compound  space group  system  functional  result  experimental value
SnNbS4  -  two-dimensional crystal  DFT (PBEsol)  lattice constant a 3.490 Å; lattice constant b 6.408 Å; height between the outermost atoms 2.893 Å  -
A15 Nb3Ga  Pm-3n  Cd substituting for Ga, 25% Cd  DFT (PBEsol)  lattice constant a 5.149 Å; mean distance from the doped site to its 12 nearest neighbours 2.947 Å; change in volume per atom 1.867 %  -
ordered SrS0.25Se0.75  R-3m, No. 166  substitutional bismuth impurity at the sulfur site, 1 in every 4 substituted  DFT (PBE)  lattice constant a 4.474 Å; lattice constant c 43.23 Å; mean distance from the doped site to its 6 nearest neighbours 3.252 Å; change in volume per atom 2.757 %  -
Li4Mg2SiSn  Cmm2  -  DFT (PBEsol)  lattice constant a 9.190 Å; lattice constant b 9.191 Å; lattice constant c 6.556 Å  -
NaCl-type CsF  -  -  DFT (r2SCAN)  lattice constant a 6.014 Å; density 4.638 g/cm³; mean distance to the nearest neighbour 3.007 Å; mean distance from Cs to its 6 nearest neighbours 3.007 Å  a = 6.02 Å (293 K), density 4.64 g/cm³ (single crystal)
Li2CoTiO4  C2/m  -  DFT (PBE)  lattice constant a 9.898 Å; lattice constant b 2.942 Å; lattice constant c 5.118 Å; β of the conventional cell 100.1 °  -
KCl  -  -  DFT (r2SCAN)  lattice constant a 6.289 Å; density 1.991 g/cm³; mean distance to the nearest neighbour 3.144 Å; shortest distance between two atoms 3.144 Å  a = 6.292 Å (B1), density 2 g/cm³ (sylvite, specific gravity, rounded)
Au2In2SnSb  Pmm2  Zn substituting for In (site 1 of 4), 1 in 8  DFT (PBEsol)  lattice constant a 4.639 Å; lattice constant b 4.683 Å; lattice constant c 13.22 Å; mean distance from the doped site to its 10 nearest neighbours 3.064 Å; change in volume per atom -1.671 %  -
rock-salt HfN  Fm-3m  C substituting for N, 1 in 16  DFT (PBE)  lattice constant a 4.551 Å; mean distance from the doped site to its 6 nearest neighbours 2.255 Å; change in volume per atom 0.464 %  -
BiSbSeTe2  R3m, No. 160  substitutional iodine impurity at the tellurium site (next to 3 Bi), doped with 12.5% iodine and biaxially strained by +1.5% in the (0001) plane  PBE+D3(BJ)  lattice constant a 4.306 Å; lattice constant c 29.23 Å; mean distance from the doped site to its 3 nearest neighbours 3.195 Å; change in volume per atom 0.700 %  -
RuIr3O8  C2/m  N substituting for O (site 3 of 3), 12.5% N  DFT (r2SCAN)  lattice constant a 9.014 Å; lattice constant b 6.308 Å; lattice constant c 4.504 Å; mean distance from the doped site to its 3 nearest neighbours 1.933 Å; change in volume per atom -0.019 %  -
ordered Ta0.5Nb0.5C  R-3m, No. 166  substitutional manganese impurity at the tantalum site, 1 in every 7 substituted  DFT (r2SCAN)  lattice constant a 3.155 Å; lattice constant c 15.48 Å; mean distance from the doped site to its 6 nearest neighbours 2.208 Å; change in volume per atom -0.554 %  -
ordered Mg0.75Cd0.25S  Pm-3m, No. 221  -  DFT (PBE)  lattice constant a 5.311 Å  -
TiSi  -  (100) film, about 7 Å thick  DFT (PBEsol)  lattice constant a 3.787 Å; lattice constant b 4.135 Å; mean distance to the nearest neighbour 2.615 Å; height between the outermost atoms 5.463 Å  -
fcc Co  -  -  DFT (PBEsol)  lattice constant a 3.463 Å  a = 3.537 Å
AgScO2  P63/mmc, No. 194  substitutional magnesium impurity at the silver site, 12.5% Mg doping  DFT (PBE)  lattice constant a 3.233 Å; lattice constant c 12.46 Å; mean distance from the doped site to its 2 nearest neighbours 1.987 Å; change in volume per atom -0.168 %  -